{"compound": "CO2", "space_group": "P6222", "method": "DFT (r2SCAN)", "total energy with respect to the P6422 structure [meV atom⁻¹]": 0.00}
{"compound": "La₂O₂Se", "space_group": "P-3m1, No. 164", "method": "GW (G0W0@PBE)", "computed lowest direct bandgap [eV]": 4.295}
{"compound": "Ga2Al4As3Sb3", "space_group": "Cm", "system": "+2.25% shear strain between [100] and [010]", "method": "DFT-PBEsol", "strain energy per atom [meV atom⁻¹]": 1.725, "shear stress [GPa]": 0.954}
{"compound": "TiNbO₄", "space_group": "Imm2, No. 44", "method": "SevenNet-0 (machine-learned potential)", "remark": "without LO-TO splitting", "highest phonon wavenumber at q = 0 (without LO–TO splitting) [cm⁻¹]": 602}
{"compound": "CdFeOS", "space_group": "R3m, No. 160", "system": "uniaxial [0001] strain of -1.5%", "method": "optB88-vdW", "net spin moment [μB/atom]": 0.95}
{"compound": "Zr₃Au₄", "space_group": "R-3, No. 148", "method": "SevenNet-0 (machine-learned potential)", "remark": "without LO-TO splitting", "highest phonon wavenumber at q = 0 (without LO–TO splitting) [cm⁻¹]": 156}
{"compound": "Al3SbAs2", "space_group": "P3m1", "system": "+6.75% shear strain between [11-20] and [1-100]", "method": "DFT (LDA)", "computed lowest direct bandgap [eV]": 0.480}
{"compound": "MoSeTe", "system": "atomically thin sheet, strained +2.4% along both in-plane axes", "method": "AM05", "lowest optical phonon frequency at Γ (imaginary shown as negative) [cm⁻¹]": 132.4}
{"compound": "FePtNi2", "space_group": "Pmma", "system": "-1.2% uniaxial strain along [100]", "method": "EAM (force field)", "mean atomic volume [Å³ per atom]": 11.6}
{"compound": "Pb₂HfTiO₆", "space_group": "P4mm, No. 99", "method": "mBJ", "remark": "doubtful", "CBM effective mass [m_0]": 1.12}
{"compound": "rocksalt TmSb", "expt.": "volume 28.14 Å³/atom (diffraction)", "method": "r²SCAN+D4", "mean atomic volume [Å³ per atom]": 29.6}
{"compound": "Sn₂CGe", "space_group": "P3m1, No. 156", "method": "DFT (r2SCAN)", "DOS within ~0.2 eV of EF [states/eV per atom]": 0.181, "avg. Fermi velocity vF [10⁵ m/s]": 3.942}
{"compound": "HfZrCN", "space_group": "R3m", "system": "+3% biaxial strain in the (0001) plane, other dimensions held", "method": "DFT-PBEsol", "average nearest-neighbor distance ⟨dNN⟩ [Å]": 2.327, "shortest center-to-vertex distance in the Hf coordination polyhedron [Å]": 2.317, "maximum first-shell bond length around hafnium [Å]": 2.328}
{"compound": "SnSiO₄", "space_group": "Pnc2, No. 30", "system": "applied [001]–[010] shear of +2.25%", "method": "MACE-MPA-0 (machine-learned potential)", "strain energy per atom [meV atom⁻¹]": 0.540, "shear stress [GPa]": 0.766}
{"compound": "MgY2S4", "space_group": "P-6m2", "system": "on the lattice of MgY2Se4", "expt.": "unstrained MgY2S4 (monoclinic): band gap 2.38 eV", "method": "hybrid DFT (HSE06)", "computed bandgap energy [eV]": 2.89}
{"compound": "Sn2GeSi5", "space_group": "Pm", "system": "+3% biaxial strain in the (100) plane", "method": "DFT-PBEsol", "strain energy per atom [meV atom⁻¹]": 19.43, "average in-plane stress (tensile positive) [GPa]": 4.072}
{"compound": "MgZnSe₂", "space_group": "R-3m, No. 166", "method": "DFT-PBEsol", "c33 [GPa]": 133.0, "c44 [GPa]": 33.47}
{"compound": "MoReS₃Se", "space_group": "P3m1, No. 156", "system": "uniaxial [1-100] strain of +3%", "method": "rev-vdW-DF2", "DOS within ~0.2 eV of EF [states/eV per atom]": 0.500}
{"compound": "Ti", "space_group": "P6/mmm, No. 191", "method": "DFT (r2SCAN)", "lowest optical phonon frequency at Γ (imaginary shown as negative) [cm⁻¹]": 153.4}
{"compound": "MgCdZn₆O₈", "space_group": "Cm, No. 8", "system": "(001) in-plane biaxial strain of -0.5%", "method": "DFT-PBEsol", "maximum first-shell bond length around cadmium [Å]": 2.169, "strain perpendicular to the (001) plane [%]": 0.587}
{"compound": "NbSi₄C₅", "space_group": "I-4m2, No. 119", "method": "GFN1-xTB (tight binding)", "lowest optical phonon frequency at Γ (imaginary shown as negative) [cm⁻¹]": 120.0}
{"compound": "β-quartz SiO₂", "system": "(10-10) in-plane biaxial strain of +1%", "expt.": "unstrained SiO2 (P6222): volume 13.23 Å³/atom (diffraction)", "method": "MACE-MPA-0 (machine-learned potential)", "mean atomic volume [Å³ per atom]": 14.1}
{"compound": "Sr₂ZnN₂", "space_group": "I4/mmm, No. 139", "system": "(001) in-plane biaxial strain of -1%", "method": "PET-MAD-S 1.6 (machine-learned potential)", "strain energy per atom [meV atom⁻¹]": 1.747, "average in-plane stress (tensile positive) [GPa]": -1.509}
{"compound": "Zr3Si5C8", "space_group": "P3m1", "method": "DFT-PBE", "remark": "without LO-TO splitting", "highest phonon wavenumber at q = 0 (without LO–TO splitting) [cm⁻¹]": 859}